Q: What does PBE+U give for TiVO4 in P-421m?
A: The largest single-site spin moment (m_max) is 1.013 μ_B.

Q: What does r²SCAN+SOC give for the (11-20) surface of CuInO2 in P3m1 (5.1 Å film) (remark: doubtful: it includes the strain energy of another functional's geometry)?
A: The specific surface energy is 0.81 J m⁻².

Q: What does WC give for a thin film exposing the (010) face of TiSi (about 8 Å thick)?
A: The N(E) within ~0.2 eV of E_F is 0.870 states/eV per atom.

Q: What does PBEsol give for Pt2Al3 in P-3m1, No. 164 (under -0.8% of biaxial strain in the (0001) plane)?
A: The unit-cell parameter a is 4.174 angstrom and the cell length c is 5.211 angstrom.
Experiment gives unstrained Pt2Al3 (Ni2Al3 type, P-3m1) a = 4.207, c = 5.173 Å (powder XRD with LaB6 standard).

Task: estimate the r²SCAN+D3(BJ) result for a sheet of GaS in P-6m2 (3 layers).
Answer: calculated direct band gap 2.388 eV
In the lab, bulk GaS (P63/mmc) shows a smallest direct gap of 2.92 eV (modulated reflectance at room temperature).

Task: estimate the PBEsol result for a Ge substitutional on Si in a sheet of SnSiTe (5.56% Ge).
Answer: distance between the outermost atomic planes 7.674 angstrom, mean distance between the dopant and its 4 nearest neighbours 2.712 angstrom and ΔA_atom/A_atom 1.370 %

Q: What does PET-MAD-S 1.6 (machine-learned potential) give for the GaAl3PAs3(11-20) surface in R3m, No. 160 (8.0 Å film)?
A: The specific surface energy is 0.82 J m⁻².

Q: What does r2SCAN give for a S substitutional on N (site 2 of 4) in Nb4WCN4 in P3m1, No. 156 (1 in 16)?
A: The N(E) within ~0.4 eV of E_F is 0.236 states/eV per atom.

Task: estimate the PET-OMat-S+D3(BJ) (machine-learned potential) result for a Pb substitutional on Ga in In3GaSe2S2 in P3m1, No. 156 (under -3% of biaxial strain in the (0001) plane, 1 in 4).
Answer: substitution energy E_sub 1.09 eV

Q: What does r2SCAN give for neutral interstitial O in Ti3MoAl8 in Imm2, No. 44 (24-atom cell, from the pure elements) (remark: doubtful: it includes the strain energy of another functional's geometry)?
A: The energy of formation is -2.41 eV.

Q: What does PBEsol give for a thin film exposing the (111) face of CaF2 (about 9 Å thick, with Br for the outermost F)?
A: The E_vac − E_CBM is 3.14 eV.

Q: What does r2SCAN give for the In2Ga3Sb5(100) surface in Imm2, No. 44 (4.4 Å film)?
A: The calculated direct band gap is 1.429 eV.
In the lab, bulk Ga0.6In0.4Sb (alloy, F-43m) shows a band gap of 0.4 eV (polycrystal, 300 K, electrical and optical).

Task: estimate the PBE+D3(BJ) result for the (110) surface of zinc-blende GaP in F-43m (7.7 Å film).
Answer: E_vac − E_CBM 4.05 eV
Experimentally, it has an electron affinity of 3.74 eV ((110) face, photoemission ionisation energy less the band gap).

Task: estimate the PBE+D3(BJ) result for a free-standing 2D crystal of SnPtS2Se2 in Pm, No. 6 (1 layer) (remark: doubtful).
Answer: E_vac − E_CBM 4.52 eV

Q: What does r²SCAN+D3(BJ)-ATM give for the Sc2TaNbO8(010) surface in Cmmm, No. 65 (3.5 Å film)?
A: The calculated band gap is 2.62 eV.

Q: What does PBE+D3(BJ) give for the wurtzite AlN(10-10) surface (5.4 Å film)?
A: The E_vac − E_CBM is 3.20 eV.
As measured, AlN (wurtzite, P63mc) has an electron affinity of 1.9 eV (298 K).

Q: What does PBEsol give for the (110) surface of Nb in Im-3m (18.5 Å film)?
A: The specific surface energy is 2.29 J m⁻².
Measurements on Nb (Im-3m) find a mean surface energy of 2.21 J/m² (at melting point, in vacuum, zero creep).

Q: What does PBEsol give for the Ti2CN(110) surface in P4/mmm, No. 123 (6.4 Å film)?
A: The specific surface energy is 1.66 J m⁻².

Task: estimate the PBEsol result for GeSi2N4 in P21/m.
Answer: calculated band gap 3.54 eV

Task: estimate the HSE06 result for Zn substituting for Ga (site 2 of 2) in In2Ga2SSe3 in P3m1 (1 in 8) (remark: doubtful).
Answer: calculated maximum gap around the Fermi energy 0.939 eV, total spin magnetic moment of the cell 0.500 μ_B and largest single-site spin moment (m_max) 0.045 μ_B

Q: What does PBEsol give for the (10-10) surface of ScInN2 in R-3m (3.8 Å film)?
A: The specific surface energy is 1.77 J m⁻².

Q: What does r²SCAN+D3(BJ) give for a sheet of In2Ga4SeS5 in Cm (1 layer)?
A: The nearest-neighbor distance averaged over all atoms is 2.390 angstrom, the distance between the outermost atomic planes is 5.148 angstrom, the unit-cell parameter a is 3.699 angstrom and the b is 19.22 angstrom.

Q: What does LDA give for the gamma-CuTi-type TiAg(100) surface (10.1 Å film) (remark: doubtful: it includes the strain energy of another functional's geometry)?
A: The specific surface energy is 2.04 J m⁻².

Q: What does r²SCAN+D3(BJ) give for a Na substitutional on Ag in silver subfluoride (Ag2F) (12.5% Na) (remark: doubtful: the k-mesh, or the interpolation on it, may be too coarse)?
A: The N(E) within ~0.4 eV of E_F is 0.104 states/eV per atom.

Q: What does LDA give for CsGaS2-mC16?
A: The formation enthalpy is -1.18 eV atom⁻¹.

Q: What does r²SCAN+D3(BJ) give for a free-standing 2D crystal of In4TeSe2S in Cm, No. 8 (1 layer) (remark: doubtful)?
A: The E_vac − E_CBM is 4.07 eV.

Task: estimate the r2SCAN result for NaCl-type YAs.
Answer: unit-cell parameter a 5.825 angstrom
Measurements on it find a = 5.786 Å (NaCl type).

Task: estimate the rev-vdW-DF2 result for ZrTe5 in Cmcm, No. 63.
Answer: unit-cell parameter a 4.012 angstrom, b 14.62 angstrom and cell length c 13.68 angstrom
As measured, it has a = 3.98, b = 14.5, c = 13.72 Å (orthorhombic Cmcm, earlier experimental structure determination, on the paper's own axes).

Q: What does rev-vdW-DF2 give for the Ta2Mo2AsP3(010) surface in Cm, No. 8 (8.3 Å film)?
A: The calculated band gap is 0.00 eV.

Q: What does LDA give for LiSrSb in Pnma, No. 62?
A: The calculated maximum gap around the Fermi energy is 0.512 eV and the calculated occupied-unoccupied gap is 0.512 eV.

Q: What does PBEsol give for SnPb5Cd2Se2Te6 in Fmmm, No. 69 (remark: doubtful: the cell and its end members may not have kept one structure)?
A: The ΔH_mix relative to Pb3CdSeTe3 (Pmmm) and Sn3CdSeTe3 (Pmmm) is 4.360 meV atom⁻¹.

Q: What does PBEsol give for InGaZnO4 in Imma, No. 74?
A: The unit-cell parameter a is 6.036 angstrom, the b is 6.177 angstrom and the cell length c is 8.641 angstrom.